First-principles data

Crystal; Space group; System; experiment; Method; Result
beta-Mg3As2; P-3m1; element: H; -; the filling of voids (r2SCAN); incorporated H content x (atoms/f.u.) 6
rhombohedral Ba₂Mg₁₇ (10-11); R-3m, No. 166; -; -; r2SCAN+rVV10; surface energy 0.8 J m⁻²
monoclinic Ca₇CdHf₁₂O₃₂; Cm, No. 8; -; -; HSE06 hybrid DFT; theoretical band gap with SOC 5.81 eV
hexagonal Gd₃Au₂In₃ (21-31); P-62m, No. 189; -; -; r2SCAN+rVV10; surface energy 1.3 J m⁻²
hexagonal YGa₂; P6/mmm, No. 191; -; -; r2SCAN+rVV10; "D_calc 6.14 g/cm3; energy relative to the most stable decomposition products -63 meV atom⁻¹; atomization energy per atom 4.26 eV/atom; electronic DOS g(EF) 0.36 per eV per atom"
cubic Mn₂₈Ni; I-43m, No. 217; -; -; r2SCAN meta-GGA; theoretical bandgap 0.0 eV
β-Mg₂Si; -; -; -; RPA on RPBE's orbitals, for r2SCAN+rVV10's lowest face; E_surf (RPA) 0.72 J m⁻²
NiAs-type PtSn; P63/mmc; -; volume = 19.78 Å³/atom (diffraction); r2SCAN meta-GGA; atomic volume 20 A^3/atom
MgZrO3; R3c; -; -; r2SCAN+rVV10; formation energy from the elements -3.4 eV/atom
TiW; Fd-3m; (111) surface; -; r2SCAN meta-GGA; electron work function 3.5 eV
rhombohedral Y₃Mg₂CrS₈; R-3m, No. 166; neutral Va_Cr defect, under chromium-rich conditions; -; r2SCAN meta-GGA; energy of formation 5.2 eV
orthorhombic GdNiAl₂ (041); Cmcm, No. 63; -; -; r2SCAN meta-GGA; electron work function 3.7 eV